Simulation summary

With SevenNet-0 (machine-learned potential), we obtain for monoclinic Zr2TiRuN4 in P2_1/m a Hill shear modulus of 45.49 GPa, a Young's modulus (Voigt–Reuss–Hill average) of 126.5 GPa, a ν (Hill average) of 0.390, a polycrystalline longitudinal elastic wave velocity v$_{l}$ of 5.973 km s⁻¹, a shear sound speed (polycrystalline) of 2.535 km s⁻¹ and an elastic Debye temperature θ$_{D}$ of 379.5 K.

Calculations on V$_{5}$Si in Cmmm with MACE-MPA-0 (machine-learned potential) yield a Hill shear modulus of 60.73 GPa, a Young's modulus (Voigt–Reuss–Hill average) of 163.9 GPa, a ν (Hill average) of 0.350, a polycrystalline longitudinal elastic wave velocity v$_{l}$ of 6.590 km s⁻¹, a shear sound speed (polycrystalline) of 3.168 km s⁻¹ and an elastic Debye temperature θ$_{D}$ of 451.7 K.

With SevenNet-l3i5 (machine-learned potential), we obtain for Mg2Zn5O7 in Immm a Hill shear modulus of 66.96 GPa, a Young's modulus (Voigt–Reuss–Hill average) of 177.1 GPa and a ν (Hill average) of 0.322.

Calculations on Co$_{5}$Pd$_{3}$ in R3m with MEAM (force field) yield a Hill shear modulus of 82.82 GPa, a Young's modulus (Voigt–Reuss–Hill average) of 221.3 GPa, an elastic modulus C$_{11}$ of 332.7 GPa, an elastic modulus C$_{12}$ of 162.6 GPa, an elastic modulus C$_{13}$ of 163.6 GPa and an elastic modulus C$_{33}$ of 387.8 GPa.

With PET-MAD-S 1.6 (machine-learned potential), we obtain for V$_{4}$AgAuS$_{8}$ in Cm a Hill shear modulus of 28.03 GPa, a Young's modulus (Voigt–Reuss–Hill average) of 74.05 GPa, an ω$_{max}$(Γ) of the simulation cell of 482.2 cm-1, a mixing energy relative to V$_{2}$AuS$_{4}$ and V$_{2}$AgS$_{4}$ in the Imm2 structure of -2.308 meV/atom, a ν (Hill average) of 0.321 and a polycrystalline longitudinal elastic wave velocity v$_{l}$ of 4.746 km s⁻¹.

Calculations on La$_{2}$Rh$_{2}$Au in P2/m with MACE-MPA-0 (machine-learned potential) yield a Hill shear modulus of 21.86 GPa, a Young's modulus (Voigt–Reuss–Hill average) of 59.93 GPa, a ν (Hill average) of 0.371, a polycrystalline longitudinal elastic wave velocity v$_{l}$ of 3.326 km s⁻¹, a shear sound speed (polycrystalline) of 1.507 km s⁻¹ and an elastic Debye temperature θ$_{D}$ of 176.6 K.

With rVV10, we obtain for ordered WS$_{0.5}$Te$_{1.5}$ in P$\bar{3}$m1 a Hill shear modulus of 29.75 GPa, a Young's modulus (Voigt–Reuss–Hill average) of 72.96 GPa, an elastic modulus C$_{11}$ of 142.6 GPa, an elastic modulus C$_{12}$ of 28.54 GPa and an elastic modulus C$_{13}$ of 13.78 GPa.

Calculations on Zr$_{4}$Co$_{3}$NiBi$_{4}$ in P$\bar{4}$3m with MACE-MPA-0 (machine-learned potential) yield a Hill shear modulus of 66.40 GPa, a Young's modulus (Voigt–Reuss–Hill average) of 172.3 GPa, an ω$_{max}$(Γ) of the simulation cell of 244.4 cm-1, a mixing energy relative to ZrNiBi and ZrCoBi in the F$\bar{4}$3m structure of -2.738 meV/atom, a ν (Hill average) of 0.297 and a polycrystalline longitudinal elastic wave velocity v$_{l}$ of 4.825 km s⁻¹.

With PET-OMat-S (machine-learned potential), we obtain for LaLu$_{3}$Co$_{2}$Sn$_{5}$ in Cm a Hill shear modulus of 38.90 GPa, a Young's modulus (Voigt–Reuss–Hill average) of 98.98 GPa, an ω$_{max}$(Γ) of the simulation cell of 245.6 cm-1, a mixing energy relative to Lu$_{4}$Co$_{2}$Sn$_{5}$ and La$_{4}$Co$_{2}$Sn$_{5}$ in the C2/m structure of -1.113 meV/atom, a ν (Hill average) of 0.272 and a polycrystalline longitudinal elastic wave velocity v$_{l}$ of 3.748 km s⁻¹.

Calculations on ordered BeSiAs$_{0.5}$P$_{1.5}$ in Pm with SOGGA11 yield a Hill shear modulus of 56.65 GPa, a Young's modulus (Voigt–Reuss–Hill average) of 141.8 GPa, an ω$_{max}$(Γ) of the simulation cell of 606.4 cm-1, a mixing energy relative to BeSiP$_{2}$ and BeSiAs$_{2}$ in the Pmn21 structure of 4.460 meV/atom, a ν (Hill average) of 0.251 and a polycrystalline longitudinal elastic wave velocity v$_{l}$ of 7.605 km s⁻¹.

With MACE-MPA-0+D3(BJ) (machine-learned potential), we obtain for ordered ZrSi$_{0.5}$Ge$_{0.5}$O$_{4}$ in I$\bar{4}$m2 a Hill shear modulus of 87.40 GPa, a Young's modulus (Voigt–Reuss–Hill average) of 229.7 GPa, a mixing energy relative to ZrSiO$_{4}$ and ZrGeO$_{4}$ in the I41/amd structure of 5.270 meV/atom, a ν (Hill average) of 0.314, a polycrystalline longitudinal elastic wave velocity v$_{l}$ of 8.113 km s⁻¹ and a shear sound speed (polycrystalline) of 4.226 km s⁻¹.

With MACE-MPA-0+D3(BJ) (machine-learned potential), we obtain for Li$_{2}$BeGeSe$_{4}$ in I$\bar{4}$ a Hill shear modulus of 18.92 GPa, a Young's modulus (Voigt–Reuss–Hill average) of 49.88 GPa, an elastic modulus C$_{11}$ of 68.42 GPa, an elastic modulus C$_{12}$ of 27.78 GPa, an elastic modulus C$_{13}$ of 41.46 GPa and an elastic modulus C$_{33}$ of 52.77 GPa.

With MACE-MPA-0 (machine-learned potential), we obtain for Zr$_{2}$PtPdGa$_{2}$ in P$\bar{6}$m2 a Hill shear modulus of 50.92 GPa, a Young's modulus (Voigt–Reuss–Hill average) of 135.3 GPa, an elastic modulus C$_{11}$ of 247.7 GPa, an elastic modulus C$_{12}$ of 126.7 GPa, an elastic modulus C$_{13}$ of 88.53 GPa and an elastic modulus C$_{33}$ of 145.1 GPa.

With MACE-MPA-0 (machine-learned potential), we obtain for MgPt4Ni3Pd in Fmm2 a Hill shear modulus of 73.82 GPa, a Young's modulus (Voigt–Reuss–Hill average) of 195.0 GPa, an ω$_{max}$(Γ) of the simulation cell of 324.8 cm-1, a mixing energy relative to MgPt$_{4}$Pd$_{4}$ and MgPt$_{4}$Ni$_{4}$ in the I4/mmm structure of 4.233 meV/atom, a ν (Hill average) of 0.321 and a polycrystalline longitudinal elastic wave velocity v$_{l}$ of 4.446 km s⁻¹.

With SevenNet-0 (machine-learned potential), we obtain for Ti$_{2}$Pd$_{5}$ in C2/c a Hill shear modulus of 28.55 GPa, a Young's modulus (Voigt–Reuss–Hill average) of 80.80 GPa, a ν (Hill average) of 0.415, a polycrystalline longitudinal elastic wave velocity v$_{l}$ of 4.522 km s⁻¹, a shear sound speed (polycrystalline) of 1.722 km s⁻¹ and an elastic Debye temperature θ$_{D}$ of 233.4 K.

Calculations on Mg$_{5}$CdSSe$_{5}$ in P31m with SevenNet-0 (machine-learned potential) yield a Hill shear modulus of 16.54 GPa, a Young's modulus (Voigt–Reuss–Hill average) of 44.31 GPa, an elastic modulus C$_{11}$ of 69.21 GPa, an elastic modulus C$_{12}$ of 37.37 GPa, an elastic modulus C$_{13}$ of 31.01 GPa and an elastic modulus C$_{33}$ of 76.57 GPa.

Calculations on PtPdCu$_{2}$ in Fm$\bar{3}$m with PET-OMat-S (machine-learned potential) yield a Hill shear modulus of 39.63 GPa, a Young's modulus (Voigt–Reuss–Hill average) of 110.2 GPa, an elastic modulus C$_{11}$ of 177.2 GPa, an elastic modulus C$_{12}$ of 160.8 GPa, an elastic modulus C$_{44}$ of 96.19 GPa and a ν (Hill average) of 0.390.

With MACE-MPA-0 (machine-learned potential), we obtain for TiNiGe2 in P4/nmm a Hill shear modulus of 64.19 GPa, a Young's modulus (Voigt–Reuss–Hill average) of 163.7 GPa, an elastic modulus C$_{11}$ of 190.4 GPa, an elastic modulus C$_{12}$ of 95.83 GPa, an elastic modulus C$_{13}$ of 95.73 GPa and an elastic modulus C$_{33}$ of 146.6 GPa.

Calculations on ordered RhAl$_{2.25}$In$_{0.75}$ in P1 with PET-OMat-S (machine-learned potential) yield a Hill shear modulus of 35.07 GPa, a Young's modulus (Voigt–Reuss–Hill average) of 95.01 GPa, an ω$_{max}$(Γ) of the simulation cell of 380.6 cm-1, a mixing energy relative to RhIn$_{3}$ and RhAl$_{3}$ in the Pnma structure of 84.65 meV/atom, a ν (Hill average) of 0.354 and a polycrystalline longitudinal elastic wave velocity v$_{l}$ of 5.104 km s⁻¹.

Calculations on Hg3SSe2 in Cmc21 with Stillinger-Weber (force field) yield a Hill shear modulus of 20.47 GPa, a Young's modulus (Voigt–Reuss–Hill average) of 54.82 GPa, a ν (Hill average) of 0.339, a polycrystalline longitudinal elastic wave velocity v$_{l}$ of 3.222 km s⁻¹, a shear sound speed (polycrystalline) of 1.591 km s⁻¹ and an elastic Debye temperature θ$_{D}$ of 177.1 K.

With PET-OMat-S (machine-learned potential), we obtain for Ag$_{3}$Au$_{3}$Cu in Imm2 a Hill shear modulus of 20.96 GPa, a Young's modulus (Voigt–Reuss–Hill average) of 59.20 GPa, an ω$_{max}$(Γ) of the simulation cell of 155.8 cm-1, a ν (Hill average) of 0.412, a polycrystalline longitudinal elastic wave velocity v$_{l}$ of 3.211 km s⁻¹ and a shear sound speed (polycrystalline) of 1.241 km s⁻¹.

Calculations on VSe$_{2}$N$_{3}$Cl$_{2}$ in P$\bar{1}$ with PET-OMat-S+D3(BJ) (machine-learned potential) yield a Hill shear modulus of 11.74 GPa, a Young's modulus (Voigt–Reuss–Hill average) of 28.90 GPa, an ω$_{max}$(Γ) of the simulation cell of 972.7 cm-1 and a ν (Hill average) of 0.231.

With PET-OMAD-S (machine-learned potential), we obtain for Rb$_{2}$SrCr$_{2}$O$_{8}$ in R$\bar{3}$m a Hill shear modulus of 13.02 GPa, a Young's modulus (Voigt–Reuss–Hill average) of 34.90 GPa, an elastic modulus C$_{11}$ of 53.20 GPa, an elastic modulus C$_{12}$ of 34.40 GPa, an elastic modulus C$_{13}$ of 23.15 GPa and an elastic modulus C$_{33}$ of 61.15 GPa.

Calculations on SrRhGa$_{3}$ in I4mm with PET-MAD-S 1.6 (machine-learned potential) yield a Hill shear modulus of 22.68 GPa, a Young's modulus (Voigt–Reuss–Hill average) of 61.03 GPa, an elastic modulus C$_{11}$ of 98.69 GPa, an elastic modulus C$_{12}$ of 29.95 GPa, an elastic modulus C$_{13}$ of 62.56 GPa and an elastic modulus C$_{33}$ of 98.54 GPa.

Calculations on BaLaNO in Pmc2$_{1}$ with DFT-PBEsol yield a Hill shear modulus of 12.40 GPa, a Young's modulus (Voigt–Reuss–Hill average) of 34.63 GPa and a ν (Hill average) of 0.397.

Experiment gives HgSe (F-43m) a shear modulus of 14.8 GPa (isotropic average of measured elastic constants). Calculations on wurtzite mercury selenide with PET-OMAD-S+D3(BJ) (machine-learned potential) yield a Hill shear modulus of 10.51 GPa, a Young's modulus (Voigt–Reuss–Hill average) of 29.63 GPa, an elastic modulus C$_{11}$ of 68.81 GPa, an elastic modulus C$_{12}$ of 52.68 GPa, an elastic modulus C$_{13}$ of 42.31 GPa and an elastic modulus C$_{33}$ of 84.55 GPa.

Calculations on ordered In$_{0.875}$Ga$_{0.125}$As$_{0.75}$Sb$_{0.25}$ in Pm with DFT-PBEsol yield a Hill shear modulus of 25.52 GPa, a Young's modulus (Voigt–Reuss–Hill average) of 65.92 GPa, a ν (Hill average) of 0.291 and a hardness (Vickers, empirical estimate) of 3.854 GPa.

With MACE-MPA-0 (machine-learned potential), we obtain for Ir2CoPt in R3m a Hill shear modulus of 145.3 GPa, a Young's modulus (Voigt–Reuss–Hill average) of 376.1 GPa, an elastic modulus C$_{11}$ of 558.2 GPa, an elastic modulus C$_{12}$ of 221.5 GPa, an elastic modulus C$_{13}$ of 175.6 GPa and an elastic modulus C$_{33}$ of 495.1 GPa.

With MEAM (force field), we obtain for Ti$_{7}$Co$_{6}$ in R$\bar{3}$m a Hill shear modulus of 82.30 GPa, a Young's modulus (Voigt–Reuss–Hill average) of 211.3 GPa, an elastic modulus C$_{11}$ of 315.7 GPa, an elastic modulus C$_{12}$ of 123.1 GPa, an elastic modulus C$_{13}$ of 81.70 GPa and an elastic modulus C$_{33}$ of 270.1 GPa.

Calculations on ordered FeSi$_{0.875}$Ge$_{0.125}$ in R3 with MACE-MPA-0 (machine-learned potential) yield a Hill shear modulus of 122.6 GPa, a Young's modulus (Voigt–Reuss–Hill average) of 299.1 GPa, an ω$_{max}$(Γ) of the simulation cell of 375.4 cm-1, a mixing energy relative to FeSi and FeGe in the P213 structure of 8.863 meV/atom, a ν (Hill average) of 0.220 and a polycrystalline longitudinal elastic wave velocity v$_{l}$ of 7.103 km s⁻¹.

With PET-MAD-S 1.6+D3(BJ) (machine-learned potential), we obtain for ZrCl$_{2}$Br$_{2}$ in P2/c a Hill shear modulus of 6.78 GPa, a Young's modulus (Voigt–Reuss–Hill average) of 17.37 GPa and a ν (Hill average) of 0.280.

With DFT-PBEsol, we obtain for ordered KO$_{3}$I$_{0.5}$Cl$_{0.5}$ in Pm a Hill shear modulus of 10.18 GPa, a Young's modulus (Voigt–Reuss–Hill average) of 25.97 GPa, an ω$_{max}$(Γ) of the simulation cell of 946.2 cm-1, a ν (Hill average) of 0.276, a polycrystalline longitudinal elastic wave velocity v$_{l}$ of 3.274 km s⁻¹ and a shear sound speed (polycrystalline) of 1.822 km s⁻¹.